Computed values

[PBE] trigonal lithium niobate, neutral niobium vacancy, 40-atom cell: calculated largest gap near EF = 2.078 eV, calculated energy gap between occupied and unoccupied states = 0.000 eV; vs measured: undoped LiNbO3 (R3c): band gap = 3.97 eV (optical absorption edge)
[HSE03] Mo4 S2 Se1 Te5 [#6]: calculated largest gap near EF = 0.849 eV, calculated energy gap between occupied and unoccupied states = 0.849 eV
[HSE06@PBE] Mg9 S1 Te8 [#8], middle pair: calculated largest gap near EF = 3.168 eV, calculated energy gap between occupied and unoccupied states = 3.168 eV
[HSE06@PBE] Bi1 I2 Sb1 Se2 [#31], tellurium on the selenium site (next to 1 Bi and 2 Sb), 1 in 8: calculated largest gap near EF = 1.795 eV, calculated energy gap between occupied and unoccupied states = 1.795 eV
[B3LYP] Na2MoO4 [I41/amd], W substituting for Mo, 1 in 4: calculated largest gap near EF = 6.267 eV, calculated energy gap between occupied and unoccupied states = 6.267 eV; vs measured: undoped Na2MoO4 (Fd-3m): optical gap = 4.57 eV (absorption edge from [F(R)hv]^2 plot, UV-Vis diffuse reflectance)
[r2SCAN] TiSiO4 [F-43m]: calculated largest gap near EF = 4.498 eV, calculated energy gap between occupied and unoccupied states = 4.498 eV
[mBJ] willemite-II silicon nitride, neutral nitrogen vacancy, 28-atom cell: calculated largest gap near EF = 2.392 eV, calculated energy gap between occupied and unoccupied states = 0.000 eV; vs measured: undoped Si3N4 (amorphous): band gap = 5.0 eV (approximate value)
[B3LYP] CsAgO [I4/mmm], neutral O vacancy, 36-atom cell: calculated largest gap near EF = 2.566 eV, calculated energy gap between occupied and unoccupied states = 2.566 eV
[PBE0@PBE] parascandolaite (potassium magnesium fluoride), neutral oxygen at an interstitial site, 40-atom cell: calculated largest gap near EF = 7.055 eV, calculated energy gap between occupied and unoccupied states = 7.055 eV
[HSE06@PBE] C [Fd-3m]: calculated largest gap near EF = 5.245 eV, calculated energy gap between occupied and unoccupied states = 5.245 eV; vs measured: band gap = 5.5 eV (diamond, bulk)
[PBE] In2GaAlN4 [I-4], neutral In-on-Ga antisite, 32-atom cell: calculated largest gap near EF = 1.110 eV, calculated energy gap between occupied and unoccupied states = 1.110 eV
[HSE03] cobalt gallate [#141], antimony on the cobalt site, 1 in 4 (remark: doubtful: the moment doesn't fit the electron count, so bands are partly filled on this k-mesh): calculated largest gap near EF = 1.917 eV, calculated energy gap between occupied and unoccupied states = 0.000 eV, net spin magnetic moment per cell = 2.5 μB, max. atomic spin moment ms = 2.706 μB; vs measured: undoped CoGa2O4 (spinel, Fd-3m): band gap = 3.55 eV
[PBE0] MgSc2S4 [Fd-3m]: calculated largest gap near EF = 3.321 eV, calculated energy gap between occupied and unoccupied states = 3.321 eV; vs measured: band gap = 3.0 eV (powder, 300 K, optical)
[PBE0] cubic potassium tantalate: calculated largest gap near EF = 4.250 eV, calculated energy gap between occupied and unoccupied states = 4.250 eV; vs measured: band gap = 3.6 eV (n-type)
[PBE] rhombohedral germanium telluride, neutral oxygen at an interstitial site, 32-atom cell: calculated largest gap near EF = 0.443 eV, calculated energy gap between occupied and unoccupied states = 0.443 eV; vs measured: undoped GeTe (R3m): optical gap = 0.5 eV
[BLYP] chromium(III) fluoride [#167]: calculated largest gap near EF = 1.310 eV, calculated energy gap between occupied and unoccupied states = 1.310 eV
[WC] C5 Si4 Sn1 [#160], neutral silicon vacancy (site 4 of 4), 40-atom cell: calculated largest gap near EF = 0.661 eV, calculated energy gap between occupied and unoccupied states = 0.000 eV
[r2SCAN] Ga1 In3 N4 [#6]: calculated largest gap near EF = 0.465 eV, calculated energy gap between occupied and unoccupied states = 0.465 eV
[HSE06] Co1 In2 Na3 O6 [#12], nitrogen on the oxygen site (6-fold site), 5.56% N (remark: doubtful): calculated largest gap near EF = 1.964 eV
[r²SCAN0] C1 O4 Si1 [#3], neutral silicon vacancy (site 2 of 2), 36-atom cell: calculated largest gap near EF = 4.804 eV, calculated energy gap between occupied and unoccupied states = 4.425 eV, net spin magnetic moment per cell = 4 μB, max. atomic spin moment ms = 0.665 μB
[r²SCAN+rVV10] manganese chromite [#109] (remark: doubtful): calculated largest gap near EF = 1.667 eV, calculated energy gap between occupied and unoccupied states = 1.667 eV; vs measured: MnCr2O4 (Fd-3m): band gap = 2.5 eV (single crystal, 10 K, optical conductivity onset from reflectivity)
[PBE] O6 Sn1 Sr2 Zr1 [#87]: calculated largest gap near EF = 3.840 eV, calculated energy gap between occupied and unoccupied states = 3.840 eV
[PBE] Cd1 O8 W2 Zn1 [#3], neutral lithium at an interstitial site, 24-atom cell: calculated largest gap near EF = 2.933 eV, calculated energy gap between occupied and unoccupied states = 0.000 eV
[LDA] Al4 As5 Ga2 P1 [#156], germanium on the arsenic site (site 5 of 5), 1 in 15: calculated largest gap near EF = 0.617 eV, calculated energy gap between occupied and unoccupied states = 0.000 eV